TiRh8 (I4/mmm), (301) surface by r²SCAN (remark: on (301), next to Rh) -> CH4 dissociation barrier relative to the adsorbed molecule at the r2SCAN level 0.65 eV, Ea(CH4(g) dissociative adsorption, r2SCAN) 0.521 eV, TS energy for CH4 bond scission calculated with the r2SCAN meta-GGA 0.52 eV
GaV3O9 (C2/c) by r2SCAN+U -> calculated smallest valence-to-conduction band separation at the same k-point 2.90 eV
Sc2BiTe (P63/mmc) by r2SCAN+rVV10 -> formation energy -1.10 eV/atom
V (Im-3m), (110) surface by r²SCAN -> electron work function 4.87 eV [observed: V (Im-3m): work function = 4.3 eV]
Ga7Te10 (R32), copper atom occupying a gallium lattice site (CuGa) by the study of a defect (r2SCAN+rVV10, against HSE06's band edges) -> defect formation energy E_f (EF at midgap, most favorable chemical potentials) 0.67 eV
LiNiMnO4 (Imma) by r²SCAN -> calculated band gap 0.47 eV
Mg2IrGe (P63/mmc) by r²SCAN -> atomic volume 17.3 Å^3/atom
PrCu2Si (Cmcm) by r²SCAN -> bulk modulus B 98 GPa
ScIn28Ga3O48 (P-1), (-111) surface by r²SCAN -> specific surface energy 1.00 J/m2
Er3Rh2In3 (P-62m), neutral indium-site vacancy (VIn) by r²SCAN (remark: 4f moments left out) -> vacancy-induced change in total magnetic moment 0.00 Bohr magnetons
Cu2Al2Te3S (C2) by HSE -> calculated smallest valence-to-conduction band separation at the same k-point 2.10 eV, calculated Eg^SOC 1.98 eV, mass per unit volume 4.92 g/cc, decomposition energy (negative if stable) 33 meV atom⁻¹
(11-2) YAsO3 surface (P21/m) by r²SCAN -> specific surface energy 0.50 J/m2
ilmenite CdSnO3 (R-3) by HSE -> calculated smallest valence-to-conduction band separation at the same k-point 2.87 eV, calculated Eg^SOC 2.79 eV [observed: band gap = 3.07 eV (ilmenite)]
Sc3AlO6 (R3) by r²SCAN -> bulk modulus B 198 GPa
Ca3PtZn2 (Pnma) by r²SCAN -> shear modulus of elasticity 17 GPa, Young's modulus 46 GPa
BaSr4O5 (C2/m) by HSE -> atomic volume 17.9 Å^3/atom
(0001) Cr2Rh2N surface (R-3m) by r²SCAN (remark: on (0001), with the saddle 0.12 eV below the gas) -> Ea(H2(g) dissociative adsorption, r2SCAN) 0 eV
Ba3BiO6 (P21/c) by r²SCAN -> mass per unit volume 6.47 g/cc, decomposition energy (negative if stable) 70 meV atom⁻¹, crystal binding energy relative to isolated atoms 4.68 eV/atom, electronic density of states at the Fermi level N(EF) 0.39 per eV per atom
YGe3 (Cmcm) by r²SCAN -> particle elongation (Gibbs–Wulff construction) 1.05, flatness of the equilibrium crystal habit 1.09, percentage of total facet area from the dominant form in the equilibrium morphology 26 %, mean surface energy of the equilibrium morphology 0.93 J/m2, ΔEf (5 nm particle) -0.324 eV/atom, ECS sphericity 0.96
LuWO4 (P2/c) by r2SCAN+rVV10 -> mass per unit volume 10.07 g/cc, decomposition energy (negative if stable) 74 meV atom⁻¹, crystal binding energy relative to isolated atoms 7.03 eV/atom
Sm2Pd5Cu5 (Cmmm), neutral copper-site vacancy (VCu) by r²SCAN (remark: 4f moments left out) -> vacancy-induced change in total magnetic moment 0.00 Bohr magnetons
Zn3SeS2 (P3m1), neutral zinc-site vacancy (VZn) by r2SCAN+rVV10 -> vacancy-induced change in total magnetic moment 0.41 Bohr magnetons
(0001) LiGdS2 surface (R-3m) by r²SCAN -> specific surface energy 0.36 J/m2
K2LiAlP2 (Ibam) by DD-r2SCANH -> calculated band gap 3.25 eV